Calculated properties

When Li3TaO4 (Pmn21) is calculated with PET-MAD-S 1.6 (machine-learned potential), the cell volume per atom is 11 Å3/atom. Measurements on Li3TaO4 (C2/c) find a volume of 9.43 Å³/atom (293 K, diffraction).

We ran GGA-PBEsol on Cd4SSe3 (Pmm2) and found that its cell volume per atom is 27 Å3/atom.

We ran PET-MAD-S 1.6 (machine-learned potential) on NbV2Sb (Ama2) and found that its heat of formation is -0.2 eV per atom.

When Ca2CdPBi (Cmc2_1) is calculated with GGA-PBEsol, the heat of formation is -0.8 eV per atom.

We ran r²SCAN on Sc2Hf2CoIrCu2 (P-4m2) and found that its lattice parameter a is 4.524 Å, its cell parameter along the c axis is 6.414 Å, its crystallographic density D_x is 10.44 g/cc, its average nearest-neighbor distance ⟨d_NN⟩ is 2.763 Å, its minimum first-shell coordination distance d_min of Hf is 2.754 Å and its longest Hf–X distance (X = first-shell neighbor) is 3.275 Å.

We ran GGA-PBEsol on LiFeSe2 (I-42d) (remark: not the ground state) and found that its cell volume per atom is 21 Å3/atom.

When TiPt2Se6 (C2/m) is calculated with rev-vdW-DF2, the heat of formation is -0.6 eV per atom.

When YMn2B6 (Immm) is calculated with r²SCAN, the lattice parameter a is 3.102 Å, the b-axis lattice constant is 6.418 Å, the cell parameter along the c axis is 8.229 Å, the crystallographic density D_x is 5.346 g/cc and the average nearest-neighbor distance ⟨d_NN⟩ is 1.922 Å.

When K5Br4I (C2/m) is calculated with HSE, the computed VBM–CBM gap is 5.0 eV.

When scandium disilicide (Fm-3m) is calculated with HSE (remark: doubtful: it includes the strain energy of another functional's geometry), the heat of formation is 0.2 eV per atom.

When FeCuSn (Cmcm) is calculated with r²SCAN, the net magnetization is 0.0 Bohr magnetons per atom.

When CsY2TlSe4 (P-6m2) is calculated with WC, the computed VBM–CBM gap is 1.4 eV.